Crystal, Space group, System, Theory, Remark, Result, measured
triclinic Ag16Ge7RuO24, P1, -, HSE, -, net magnetic moment μ 0.00 μ_B/atom, -
tetragonal Cu2PrSi2, I4/mmm, -, r²SCAN, -, atomic volume 16.6 Å3/atom, -
orthorhombic Ga2Sc7Te2, Imm2, -, r²SCAN, -, bulk modulus 72 GPa, -
triclinic Ta3Bi7O18, P1, -, r²SCAN, -, Eb (hydrogenic donor) 6.0 meV; aB* of a hydrogen-like donor 17.3 angstrom; static relative permittivity εr screening a point charge 69.6, -
monoclinic Ga3InO6, Cm, -, B3LYP, -, calculated minimum direct band gap 3.69 eV; calculated Eg (with SOC) 3.50 eV; crystal density 5.72 g cm⁻³; E_hull (compound itself excluded from the hull) 93 meV atom⁻¹, "In0.5Ga1.5O3 (alloy, monoclinic beta-Ga2O3 type (dominant), C2/m): band gap = 4.55 eV (film)"
kesterite Cu2CdSnSe4, I-4, -, r2SCAN+rVV10, -, crystal density 5.79 g cm⁻³; E_hull (compound itself excluded from the hull) 13 meV atom⁻¹; cohesive energy of the solid 3.41 eV atom⁻¹; total DOS at the Fermi energy 0.00 per eV per atom, "Cu2CdSnSe4 (stannite, I-42m): density = 5.778 g/cm³ (300 K, X-ray)"
trigonal Mg2CaAs2, P-3m1, -, HSE, -, calculated energy gap 1.90 eV, -
Zr2Te, Pnma, (301) surface, r²SCAN, -, surface energy per unit area 1.21 J m-2, -
orthorhombic AgF2, Pbcn, -, HSE, -, calculated energy gap 2.61 eV, "AgF2 (alpha-AgF2, Pbca): band gap = 2.2 eV (ceramic, spectroscopic ellipsometry)"
orthorhombic Y3GeO7, C2221, -, r²SCAN, -, crystal density 5.41 g cm⁻³; E_hull (compound itself excluded from the hull) 92 meV atom⁻¹; cohesive energy of the solid 6.38 eV atom⁻¹, -
monoclinic WNbSeS3, Pm, -, r2SCAN+D4, -, calculated energy gap 0.00 eV, -
Pt9Ag17Ge, R3m, -, r²SCAN, -, formation energy from the elements -0.06 eV atom⁻¹, -
monoclinic Mg3Li2Si2, P2/m, -, HSE, -, calculated energy gap 0.44 eV, -
triclinic TiHf7O16, P1, -, DD-r2SCANH with spin-orbit coupling, -, calculated energy gap 5.35 eV, -
monoclinic SnNi3Li2O8, C2/m, -, r2SCAN+U, -, crystal density 5.10 g cm⁻³; E_hull (compound itself excluded from the hull) 42 meV atom⁻¹, -
tetragonal InHg2AgTe4, I-4, (102) facet, r2SCAN+rVV10, -, surface energy per unit area 0.33 J m-2, -
monoclinic Cr2Cs6O7, P21/c, -, HSE, -, net magnetic moment μ 0.00 μ_B/atom, -
NaPm3Se4, Pm-3m, -, HSE, 4f levels left out, calculated energy gap 0.00 eV, -
orthorhombic Pt2Ge3, Pnma, "(410) facet, slab: large", RPBE, -, oxygen adsorption energy calculated with the RPBE functional 0.32 eV; E_ads of CO (RPBE) -0.91 eV; E_ads(O) − E_ads(CO) (RPBE) 1.228 eV, -
cubic SrSi2, -, -, r²SCAN, -, calculated energy gap 0.00 eV, "band gap = 0.04 eV (polycrystal, electrical transport)"
rhombohedral SnAg3Mg4, R-3m, -, r²SCAN, -, crystal density 5.79 g cm⁻³; E_hull (compound itself excluded from the hull) 45 meV atom⁻¹; cohesive energy of the solid 2.50 eV atom⁻¹; total DOS at the Fermi energy 0.29 per eV per atom, -
ZnBe2S3, Fdd2, (100) surface, r²SCAN, -, valence band maximum below the vacuum level 6.63 eV, -
cubic Pd5CuSe8, F-43m, -, r²SCAN, -, formation energy from the elements -0.32 eV atom⁻¹, -
orthorhombic Ga3NiY, Pnma, (212) facet, r²SCAN, -, meta-GGA (r2SCAN) adsorption energy for *O -2.21 eV; meta-GGA (r2SCAN) adsorption energy for *C 1.89 eV; r2SCAN adsorption energy of C relative to that of O 4.10 eV, -
ScPtSi2, Pnma, (101) surface, r²SCAN, -, surface energy per unit area 1.46 J m-2, -
bixbyite-type Tl2O3, -, -, r2SCAN+rVV10, -, atomic volume 14.7 Å3/atom, volume = 14.62 Å³/atom (diffraction)
orthorhombic FeMnZr, Amm2, (013) facet, r²SCAN, -, surface energy per unit area 2.21 J m-2, -
tetragonal In4BiTe3, I4/mmm, interstitial nitrogen atom, r2SCAN+rVV10, -, binding energy (BE) of one additional N atom -1.53 eV; relaxation volume of one N interstitial 9.9 Å3; M_tot(host cell + one N atom) − M_tot(host cell) 0.00 Bohr magnetons, -
davemaoite (CaSiO3), Pm-3m, -, r²SCAN, -, crystal density 4.24 g cm⁻³; E_hull (compound itself excluded from the hull) 195 meV atom⁻¹; cohesive energy of the solid 6.14 eV atom⁻¹, "density = 4.258 g/cm³ (cubic perovskite, zero-pressure value from Birch-Murnaghan fit to high-pressure data, diamond-anvil X-ray diffraction)"
tetragonal TaTiN, P4/nmm, "(001) facet, sites: 1", "RPA, on RPBE's structures", -, adsorption energy ΔE_ads of H at the random-phase approximation (RPA) level 0.42 eV; OH adsorption energy E_ads calculated within the random-phase approximation (RPA) -0.76 eV; ΔE_H* − ΔE_OH* at the RPA level 1.18 eV, -
hexagonal OsZrGe, P-62m, (20-21) facet, r²SCAN, -, surface energy per unit area 1.99 J m-2, -
Cd2SeS, P3m1, "neutral Cd vacancy, Cd-rich", r2SCAN+rVV10, -, E_f 3.82 eV, -